Calculated properties

ordered Mg$_{0.5}$Zn$_{0.5}$Se$_{0.5}$Te$_{0.5}$ (#25), ε$_{biax}$ = +1.5% in the (001) plane by PBEsol+U (remark: without LO-TO splitting) → highest optical phonon frequency at Γ 278 1/cm
β-silicon nitride, ε$_{biax}$ = +1.6% in the (11$\bar{2}$0) plane by HSE06@PBE → computed bandgap energy 5.46 eV [expt.: unstrained Si3N4 (amorphous): band gap 4.8 eV (photoelectron spectroscopy)]
HfRu$_2$VO$_8$ (#115) by DFT (PBEsol) → E$_{form}$ -1.91 eV atom⁻¹
PtCoNiAl (#99), at the lattice parameters of TiCoNiAl by DFT (r2SCAN) → total magnetic moment per atom 0.49 μ_B/atom
Y$_3$Si$_6$N$_{11}$ (#100), +3% biaxial strain parallel to (001), zero out-of-plane strain by DFT (r2SCAN) → harmonic mean of the directional hole effective masses 1.904 mₑ, strain energy per atom 25.75 meV atom⁻¹, average of the two in-plane principal stresses (tension taken as positive) 11.36 GPa
zinc tantalate (#12) by DFT (PBEsol) → shortest Zn–X distance (X in the first shell) 1.947 angstrom, maximum first-shell bond length around zinc 1.947 angstrom
ZrTi$_2$Mo$_2$N$_5$ (#12) by DFT (r2SCAN) → DOS within ~0.2 eV of E$_F$ 0.432 states/eV per atom
Ag$_2$Nb$_3$S$_6$Te (#38), ε$_{biax}$ = +3% in the (001) plane by DFT (PBEsol) → volume 19.7 Å³ per atom
ordered Sc$_{0.5}$Ga$_{0.5}$N (#166), ε$_{biax}$ = +1% in the (0001) plane by DFT (PBEsol) → strain energy per atom 3.235 meV atom⁻¹, average of the two in-plane principal stresses (tension taken as positive) 4.967 GPa
antifluorite potassium hexachloroplatinate (#225) by AM05 → computed bandgap energy 1.74 eV
ordered WSe$_{1.75}$S$_{0.25}$ (#8), -3% biaxial strain parallel to (001), zero out-of-plane strain by PBE+D3(BJ) → mean NN distance 2.486 angstrom, shortest S–X distance (X in the first shell) 2.398 angstrom, maximum first-shell bond length around sulfur 2.407 angstrom
CdHg4Te5 (Imm2) by Stillinger-Weber (force field) → Hill-averaged shear modulus G$_H$ 15.43 GPa, isotropic Young's modulus in the Voigt–Reuss–Hill (VRH) scheme 41.28 GPa, polycrystalline Poisson's ratio ν (Hill average) 0.338, polycrystalline longitudinal elastic wave velocity v$_l$ 2.870 km s⁻¹, polycrystalline transverse sound velocity 1.421 km s⁻¹, Debye temperature from elastic constants 147.0 K [expt.: Hg0.8Cd0.2Te (alloy, F-43m): Young's modulus 48.1 GPa (single crystal, (111) face, Bridgman-grown)]
TiSiC$_2$ (#186), uniaxial strain ε = +1.6% along [0001] by DFT (PBEsol) → unit-cell edge length a 3.212 angstrom, unit-cell parameter c 10.45 angstrom, calculated density 3.554 g/cm^3, mean NN distance 1.922 angstrom, shortest C–X distance (X in the first shell) 1.891 angstrom, maximum first-shell bond length around carbon 2.117 angstrom
ZrSiC$_2$ (#156) by MACE-MPA-0+D3(BJ) (machine-learned potential) (remark: without LO-TO splitting) → highest optical phonon frequency at Γ 722 1/cm
barium diselenide (#139) by DFT (PBEsol) → volume 31.8 Å³ per atom [expt.: BaSe2 (C2/c): volume 33.10 Å³/atom (diffraction)]
auricupride (AuCu$_3$), at the lattice parameters of PdCu$_3$ by EAM (force field) → bulk modulus B 104 GPa [expt.: unstrained AuCu3 (Pm-3m): bulk modulus 152 GPa]
Y$_3$ReB$_7$ (#63) by CHGNet 0.3.0 (machine-learned potential) → volume 11.9 Å³ per atom [expt.: volume 11.86 Å³/atom (diffraction)]
niobium nitride (#109), ε$_{biax}$ = -2.25% in the (001) plane by DFT (r2SCAN) → volume 10.5 Å³ per atom [expt.: unstrained NbN (Fm-3m): volume 10.50 Å³/atom (diffraction)]
LiAlSbNbO$_6$ (#6) by HSE06@PBE → computed bandgap energy 4.12 eV
C (Ia-3), +2.4% biaxial strain in the (110) plane by SCC-DFTB (tight binding) → harmonic mean of the directional hole effective masses 0.631 mₑ [expt.: C (diamond, Fd-3m): hole mass 1.1 m_e (single crystal, effective mass from Hall data, natural p-type, Hall measurements)]
SnMgSe$_2$ (#99) by HSE06@PBE → computed direct gap E$_g$,dir 1.263 eV
sodium hydroxide (#57) by DFT (PBEsol) → volume 9.5 Å³ per atom [expt.: NaOH (P21/m): volume 10.98 Å³/atom (diffraction)]
iron(II) bromide, isolated sheet by HSE03 → maximum local spin moment 3.635 μ_B
In3AsSb2 (I-4m2) by WC → E$_{form}$ -0.10 eV atom⁻¹